Na2SbAsSe4 (C2, No. 5) by r²SCAN+rVV10 -> computed bandgap 0.62 eV
Mg2Ru2Ge (P4/mbm, No. 127) by r2SCAN meta-GGA (remark: the magnetic order is undecided) -> highest magnetic moment on any atom 0.30 μ_B, net magnetization 0.08 T, absolute DOS spin polarization at EF 43 %, FM stabilisation energy against the most favourable competing order 0.0 meV per magnetic atom
Li3CrO3F (Pm-3m, No. 221) by r²SCAN+U -> ΔHf -2.35 eV/atom
tetragonal zircon BiVO4 (I41/amd, No. 141) by r2SCAN meta-GGA -> highest Γ-point phonon frequency without LO–TO splitting 877 cm-1, position of the strongest Raman peak between 700 and 1400 cm⁻¹ 877 cm-1, dS/dΩ of the strongest Raman line within 700–1400 cm⁻¹ 1140.0 10⁻⁹ per cm and steradian, total Raman scattering efficiency in the 700–1400 cm⁻¹ range (excluding LO modes) 1513.7 10⁻⁹ per cm and steradian, integrated intensity of the strongest Raman peak between 700 and 1400 cm⁻¹ relative to the whole spectrum 35 % [measured: highest zone-centre phonon = 858 cm⁻¹ (Raman)]
YMgCdIn (F-43m) by r2SCAN meta-GGA -> lowest principal value of ρe-ph at 300 K from the r2SCAN functional 21.13 micro-ohm cm, resistivity anisotropy ρ_max/ρ_min (r2SCAN) 1, r2SCAN electron-phonon resistivity at 77 K in the Ziman approximation 4.23 micro-ohm cm, r2SCAN relative temperature coefficient of the electron-phonon resistivity, d(ln ρ)/dT, at 300 K 0.348 % per K, r2SCAN Drude scattering time τ at 300 K 13.5 fs, plasma energy ħω_p (r2SCAN) 4.14 eV
Rb2CoH5 (P4/mmm) by HSE06 hybrid DFT -> computed direct band gap 3.12 eV
ScRhPd2H2 (I-4m2, No. 119) by DFT (PBEsol) -> magnetic moment 0.00 μB/atom
GeRuTe (Pmn21, No. 31), temperature: 300 by Boltzmann equation in PET-MAD, on a structure that the potential relaxed and DFT didn't -> directionally averaged lattice contribution to the thermal conductivity at 300 K (MLFF + BTE) 15.37 W/(m·K), highest principal lattice thermal conductivity at 300 K from the Peierls–Boltzmann equation with a machine-learned force field 17.08 W/(m·K), phonon thermal conductivity κph in the direction where it is lowest, from the Boltzmann equation with an ML potential at 300 K 14.01 W/(m·K), ratio of maximum to minimum directional lattice thermal conductivity at 300 K from the Boltzmann transport equation with a machine learning interatomic potential 1.22, directionally averaged lattice thermal conductivity κL of the isotopically pure crystal at 300 K from the phonon BTE with an ML potential 17.11 W/(m·K), mean relative phonon linewidth at 300 K (BTE, machine-learning potential) 0.5 %
ScZr3N4 (Pm-3m, No. 221) by r²SCAN, from the Fermi surface -> ⟨ħω_p⟩ 7.64 eV
Lu2InC (P63/mmc, No. 194) by r2SCAN meta-GGA -> magnetic moment 0.00 μB/atom
K2Ti2O5 (C2/m, No. 12) by r2SCAN meta-GGA -> ion-clamped dielectric constant 3.34, frequency of the lowest Γ-point optical mode -4 cm-1, top of the phonon spectrum at Γ with the LO–TO correction applied 937 cm-1
TcCoAlSi (F-43m) by DFT (PBEsol) -> magnetic moment 0.00 μB/atom
Cs2TlBiBr6 (P21/c) by HSE06 hybrid DFT -> computed bandgap 2.58 eV
Cu2CdB2O6 (P21/c, No. 14) by derived from harmonic phonons (r²SCAN, with PBEsol's Born charges) -> volumetric heat capacity at 298 K in the harmonic approximation (r2SCAN) 2.51 MJ/(m³·K)
KAs4O6I (P6/mmm, No. 191) by r²SCAN+rVV10 -> ΔHf -1.40 eV/atom
RbY2CuS4 (Cmcm, No. 63) by HSE06 hybrid DFT -> computed direct band gap 2.19 eV, crystallographic density Dx 4.02 g/cm3